Simulation summary

| Compound | Space group | System | Method | Remark | Result | experiment |
|---|---|---|---|---|---|---|
| Mg2PCl | R3m | under +1.2% of biaxial strain in the (0001) plane (on the ordered crystal's own axes) | DFT-PBEsol | - | calculated widest gap near the Fermi level 0.220 eV; calculated gap between filled and empty levels 0.220 eV | - |
| Sn₂S₃Se | Imm2 | - | HSE06@PBE | - | calculated widest gap near the Fermi level 1.413 eV; calculated gap between filled and empty levels 1.413 eV | - |
| InAlPAs | P3m1 | Ga_Al defect (site 1 of 3), 1 out of 9 | DFT-PBEsol | - | calculated widest gap near the Fermi level 0.676 eV; calculated gap between filled and empty levels 0.676 eV | - |
| InAl2P3 | Imm2 | - | HSE06@PBE | - | calculated widest gap near the Fermi level 2.213 eV; calculated gap between filled and empty levels 2.213 eV | - |
| RbKAl₂F₈ | Cmmm | - | DFT-r2SCAN | - | calculated widest gap near the Fermi level 8.079 eV; calculated gap between filled and empty levels 8.079 eV | - |
| ScAlN₂ | Cm | Mg_Sc defect (site 3 of 3), 1 out of 6 | DFT-r2SCAN | - | calculated widest gap near the Fermi level 3.182 eV; calculated gap between filled and empty levels 0.090 eV | - |
| Li₂TaNbO₆ | R3 | neutral v_O defect (site 2 of 2), 40-site supercell | BLYP | - | calculated widest gap near the Fermi level 2.967 eV; calculated gap between filled and empty levels 0.359 eV | - |
| HfZrTi₂O₈ | I4̄ | neutral v_Ti defect (site 2 of 2), 24-site supercell | DFT-PBEsol | - | calculated widest gap near the Fermi level 2.463 eV; calculated gap between filled and empty levels 0.128 eV | - |
| Pb₃S₂Se | P2/m | - | mBJ | - | calculated widest gap near the Fermi level 0.876 eV; calculated gap between filled and empty levels 0.876 eV | - |
| Pb2HfTiO6 | P4mm | neutral O vacancy (next to 1 Hf and 1 Ti), 30-atom cell | DFT-PBEsol | - | calculated widest gap near the Fermi level 1.190 eV; calculated gap between filled and empty levels 0.733 eV | - |
| InGa₃Se₃S | P3m1 | - | HSE06@PBE | - | calculated widest gap near the Fermi level 1.361 eV; calculated gap between filled and empty levels 1.361 eV | - |
| Pb2ZrTiO6 | Pmm2 | Sb substituting for Pb, 1 in 8 | DFT-PBE | - | calculated widest gap near the Fermi level 2.228 eV; calculated gap between filled and empty levels 0.000 eV | - |
| PbSnTe₂ | P1̄ | neutral Sn_Pb defect, 32-site supercell | DFT-HSE06 | - | calculated widest gap near the Fermi level 0.760 eV; calculated gap between filled and empty levels 0.760 eV | - |
| Ga3Al3P2As4 | P3m1 | Sn substituting for Al (next to 1 As and 3 P), 1 in 9 | DFT-PBE | doubtful | calculated widest gap near the Fermi level 0.688 eV | - |
| La2O3 | P-3m1 | neutral O vacancy (6-fold site), under -1% of biaxial strain in the (0001) plane, 30-atom cell | DFT-HSE06 | - | calculated widest gap near the Fermi level 3.751 eV; calculated gap between filled and empty levels 1.317 eV | undoped La2O3 (P-3m1): band gap = 5.4 eV (single crystal, optical absorption edge) |
| MgCdZnTe₃ | P3m1 | - | HSE06@PBE | - | calculated widest gap near the Fermi level 1.755 eV; calculated gap between filled and empty levels 1.755 eV | - |
| zinc-blende CdSe | F4̄3m | In_Cd defect, 1 out of 16 | DFT-PBE | doubtful | calculated widest gap near the Fermi level 0.353 eV | undoped CdSe (zincblende, F-43m): band gap = 1.7 eV (300 K) |
| Zn₂GeSiN₄ | Pc | neutral Si_Ge defect, 32-site supercell | HSE06@PBE | - | calculated widest gap near the Fermi level 4.283 eV; calculated gap between filled and empty levels 4.283 eV | - |
| HfTiO₄ | P2₁2₁2 | - | DFT-HSE06 | - | calculated widest gap near the Fermi level 4.246 eV; calculated gap between filled and empty levels 4.246 eV | HfTiO4 (orthorhombic, Pbcn): optical gap = 3.42 eV (film, as deposited, indirect allowed transition, XPS Hf:Ti 0.48:0.52, optical absorption) |
| HfSSe | P3m1 | neutral v_Hf defect (site 1 of 4), 36-site supercell | PBE0@PBE | - | calculated widest gap near the Fermi level 1.607 eV; calculated gap between filled and empty levels 1.607 eV | - |
| Ga2Al2Se3S | P3m1 | - | DFT-HSE06 | - | calculated widest gap near the Fermi level 1.749 eV; calculated gap between filled and empty levels 1.749 eV | - |
| In₅AlN₆ | Cm | Sn_In defect (site 4 of 5), 1 out of 15 | PW91 | - | calculated widest gap near the Fermi level 0.207 eV; calculated gap between filled and empty levels 0.000 eV | - |
| MgCd₂STe₂ | I4̄m2 | neutral v_Cd defect, 30-site supercell | B3LYP | - | calculated widest gap near the Fermi level 2.117 eV; calculated gap between filled and empty levels 2.117 eV | - |
| ScTaO₄ | Pc | N_O defect (site 1 of 4), x_N = 6.25% | WC | - | calculated widest gap near the Fermi level 1.907 eV; calculated gap between filled and empty levels 0.711 eV | - |